Calculated properties

compound & space group & case & lab value & functional & remark & result \\
\hline
tetragonal RhIn$_3$ & P4$_2$/mnm, no. 136 & - & - & r2SCAN & - & density of states within about 0.4 eV of the Fermi energy 0.263 states/eV per atom \\
Al2SeS & - & sheet & - & MACE-MPA-0 (machine-learned potential) & without LO-TO splitting & top zone-centre optical mode 423 cm⁻¹ \\
monoclinic In$_2$Ga$_2$NAs$_3$ & Pm, no. 6 & - & - & PET-OMat-S (machine-learned potential) & - & volume 22.9 Å3/atom \\
In$_2$Sb$_2$S$_3$Te$_3$ & - & freestanding sheet & - & HSEsol & - & calculated direct gap E$_g$,dir 0.663 eV \\
tetragonal RbCuTe & P4/nmm, no. 129 & -0.5% (001) biaxial strain & - & HSE06 & - & calculated direct gap E$_g$,dir 1.172 eV \\
tetragonal CaFe$_2$P$_2$ & I4/mmm, no. 139 & - & a = 3.855, c = 9.985 Å (diffraction) & PBEsol & - & unit cell dimension a 3.793 Å; unit cell dimension c 9.642 Å; ρ 5.118 g/cm^3; average nearest-neighbor distance 2.345 Å \\
rhombohedral MgHfO$_3$ & R3c, no. 161 & - & - & MACE-MPA-0 (machine-learned potential) & - & E$_f$ -3.34 eV/atom \\
hexagonal ZrN & P6$_3$/mmc, no. 194 & - & ZrN (Fm-3m): volume = 11.99 Å³/atom (diffraction) & PBE & - & volume 12.5 Å3/atom \\